[HSE06@PBE] wurtzite AlN (space group P63mc, no. 186), (10-10) surface plane, t_film = 5.4 Å: theoretical band gap = 3.82 eV; vs experimental value: bulk AlN (P63mc): band gap 6.1 eV (direct)
[DFT (LDA)] intermetallic Fe3Co (space group Immm, no. 71), (010) surface plane, t_film = 5.9 Å: theoretical band gap = 0.00 eV
[DFT-HSE06] vacancy-ordered double perovskite Cs2TiCl6, (111) surface plane, t_film = 11.8 Å: theoretical band gap = 3.73 eV; vs experimental value: Cs2TiCl6 (Fm-3m): optical gap 2.54 eV (film, optical absorption onset)
[HSE03] NaMgAs (sodium magnesium arsenide) (space group P4/nmm, no. 129): theoretical band gap = 1.51 eV
[DFT-r2SCAN] Ti3Nb3Bi2 (space group R32), (10-10) surface, 10.8 Å film: theoretical band gap = 0.00 eV
[DFT-PBEsol] rutile SnO2 (space group P42/mnm, no. 136): theoretical band gap = 1.01 eV; vs experimental value: band gap 3.6 eV (tetragonal)
[DFT-PBEsol] ordered In0.5Al0.5N (space group R3m, no. 160), (11-20) surface plane, t_film = 8.3 Å: theoretical band gap = 0.82 eV; vs experimental value: In0.5Al0.5N (alloy, wurtzite, P63mc): optical gap 2.56 eV (film, sputtered on sapphire, degenerate n-type 10^20-10^21 cm-3, Burstein-Moss shifted)
[r2SCAN+D3(BJ)] γ-GaSe (space group R3m), sheet, 1 layer: theoretical band gap = 2.58 eV; vs experimental value: GaSe (R3m): band gap 2.3 eV (film, doped, 3 layers, 77 K, Scanning tunnelling spectroscopy)